Calculated properties

Formula & Space group & System & Functional & Remark & Result & measured \\
\hline
TaNbNi2Si4 & P4mm & - & EV93 & - & DOS within ~0.4 eV of E$_F$ 0.530 states/eV per atom; spin polarization near the Fermi level -9.93 %; highest spin magnetic moment among all atomic sites 0.300 μ_B & - \\
In3 S4 & I4$_1$/amd, No. 141 & substitutional zirconium on the indium site (6-fold site), 1 in 12 & SevenNet-l3i5 (machine-learned potential) & doubtful & energy of substitution -1.9 eV & - \\
Fe2 Ni1 Pt1 & I4/mmm, No. 139 & neutral platinum monovacancy, 32-atom cell & r²SCAN & - & DOS within ~0.4 eV of E$_F$ 0.631 states/eV per atom; spin polarization near the Fermi level -60.17 %; highest spin magnetic moment among all atomic sites 3.134 μ_B & - \\
ceria (CeO2) & Fm-3m & (111) surface, 12.5 Å film & HSE & - & theoretical E$_g$^dir 3.677 eV & bulk CeO2 (cubic fluorite, Fm-3m): smallest direct gap = 3.27 eV (powder, UV-vis absorption) \\
Co1 Ti2 & Fd$\bar{3}$m, No. 227 & substitutional niobium on the titanium site (6-fold site), 1 in 16 & GGA-PBEsol & - & energy of substitution 0.5 eV & - \\
Ba1 Ca1 F2 & R$\bar{3}$m, No. 166 & (11$\bar{2}$0) surface, 10.9 Å film & HSE & - & theoretical E$_{gap}$ 0.0 eV & - \\
Hf1 N5 Ti3 Zr1 & I4mm, No. 107 & - & GGA-PBEsol & - & DOS within ~0.4 eV of E$_F$ 0.406 states/eV per atom & - \\
Fe1 Ge3 Mn4 & P$\bar{3}$1m, No. 162 & neutral iron antisite on the germanium site, 32-atom cell, from the pure elements & DFT-LDA & doubtful: it includes the strain energy of another functional's geometry & defect formation enthalpy ΔH$_f$ 1.3 eV & - \\
Co1 Ga7 N8 & P4/mmm, No. 123 & far pair & B3PW91 & doubtful: a hybrid seldom loses a moment, so this one has probably kept a false state from its start & theoretical widest band gap in the vicinity of the Fermi level 1.170 eV; theoretical HOMO-LUMO energy gap ΔE$_{HL}$ 1.170 eV; net spin magnetization integrated over the cell 0.000 μ_B; highest spin magnetic moment among all atomic sites 0.004 μ_B & - \\
Al6 Cu2 Ru1 & P$\bar{3}$m1, No. 164 & substitutional zinc on the copper site, 1 in 8 & r²SCAN & - & energy of substitution 0.3 eV & - \\
Ba5 Ga1 Mg4 & - & (110)-oriented slab, about 9 Å thick ({110} on the underlying cubic axes), with Sn for the outermost Ga & SG4 & - & DOS within ~0.2 eV of E$_F$ 1.050 states/eV per atom & - \\
Ni1 Pt7 Zr1 & Fmm2, No. 42 & - & SevenNet-0 (machine-learned potential) & - & Voigt–Reuss–Hill shear modulus 41.14 GPa; modulus of elasticity (Hill average) 116.1 GPa; highest zone-center phonon frequency of the computed cell 173.4 cm-1; ΔH$_{mix}$ relative to ZrPt$_8$ (I4/mmm) and ZrNi$_8$ (I4/mmm) -13.66 meV per atom; Poisson's ratio (Voigt–Reuss–Hill average) 0.411; polycrystalline longitudinal sound velocity 3.917 km s⁻¹ & - \\